Computed values

| Crystal | Space group | measured | Method | Result |
|---|---|---|---|---|
| Zr2NiCu3Si4 | P-4m2 | - | r2SCAN | Zr-site Vzz 2.08 ×10²¹ V/m²; EFG asymmetry parameter η at the Zr site 0.16; Zr quadrupolar coupling constant CQ (absolute value) 8.84 MHz; highest nuclear quadrupole resonance frequency of zirconium 2.64 MHz; Ni-site Vzz 0.31 ×10²¹ V/m²; EFG asymmetry parameter η at the Ni site 0.00 |
| Ca₂Fe₂Si₂N | C2/m | - | r2SCAN | C11 190 GPa; C12 45.3 GPa; C13 39.8 GPa; C22 152 GPa; C23 62.8 GPa; C33 144 GPa |
| Ba₂Sr₃InAl₅ | P-6m2 | - | r2SCAN | mean net atomic charge of Ba from Bader analysis 1.04 e; mean net atomic charge of Sr from Bader analysis 1.24 e; mean net atomic charge of In from Bader analysis -2.12 e; mean net atomic charge of Al from Bader analysis -0.74 e |
| Ca₃Cu₃(AsO₄)₄ | P2₁/c | volume = 12.87 Å³/atom (diffraction) | r²SCAN+U | mean atomic volume 13.2 Å³ per atom |